First-principles data

crystal, symmetry, measured, theory, remark, highest phonon wavenumber at q = 0 (without LO–TO splitting) [cm⁻¹]
Li2SrHfF8, I-4, -, DFT (r2SCAN), without LO-TO splitting, 524
KNaTeO4, Pmc2_1, -, DFT (r2SCAN), without LO-TO splitting, 794
Na3TeF, Pm-3m, -, DFT (r2SCAN), without LO-TO splitting, 245
Li2TiWO6, Pnn2, -, DFT (r2SCAN), without LO-TO splitting, 863
BeSnF4, P21, -, DFT (r2SCAN), without LO-TO splitting, 850
NaAlP2O7, P2_1/c, -, r2SCAN+rVV10, without LO-TO splitting, 1298
SrIF, P6_3/mmc, -, DFT (r2SCAN), without LO-TO splitting, 256
Nd8Ti9O24S6, C2/m, -, DFT (r2SCAN), without LO-TO splitting, 950
InB5O8(OH)2, C2, -, DFT (r2SCAN), without LO-TO splitting, 2075
Sc2CF2, P-3m1, -, DFT (r2SCAN), without LO-TO splitting, 666
Li2CN2, I4/mmm, -, DFT (r2SCAN), without LO-TO splitting, 2115
Cs2TeO4, C2/m, -, DFT (r2SCAN), without LO-TO splitting, 788
Lu3In3SiF22, R-3, -, DFT (r2SCAN), without LO-TO splitting, 733
Hg2SO4, C2, -, hybrid DFT (HSE06), without LO-TO splitting, 1196
SrGeP2S6, P2_1, -, r2SCAN+rVV10, without LO-TO splitting, 644
Na2O2, P-62m, "highest zone-centre phonon = 794 cm⁻¹ (powder, Raman)", DFT (r2SCAN), without LO-TO splitting, 861